Computed values

Crystal & Space group & Case & Functional & Result & observed \\
\hline
yttrium chloride & C2/m, monoclinic & - & r2SCAN & formation energy from the elements -2.6 eV/atom & formation enthalpy -1000 kJ/mol, or -2.591 eV/atom (monoclinic, 298 K) \\
CsSbS$_{2}$ & P2$_{1}$/c, monoclinic & structure relaxed with r2SCAN+rVV10 & evGW0 & theoretical band-gap energy 3.3 eV & - \\
seligmannite PbCuAsS$_{3}$ & - & - & rVV10 & atomic volume 24 Å³ per atom & volume 22.49 Å³/atom (diffraction) \\
aluminum nitride & F-43m, cubic & - & r2SCAN+D3 & theoretical E$_{g}$^dir 4.93 eV & AlN (F-43m): smallest direct gap 5.93 eV (film, spectroscopic ellipsometry) \\
laurite (ruthenium disulfide) & - & - & LDA & atomic volume 14 Å³ per atom & volume 14.72 Å³/atom (diffraction) \\
YAB (YAl3(BO3)4) & R32 & - & LAK & unit-cell edge length a 9.307 angstrom; c-axis length 7.281 angstrom & a = 9.295 Å \\
Zr5Sn3 & P63/mcm & - & r2SCAN+rVV10 & cohesive energy 5.71 eV/atom & - \\
BaSn$_{5}$ & P6/mmm, hexagonal & - & rev-vdW-DF2 & atomic volume 30 Å³ per atom & - \\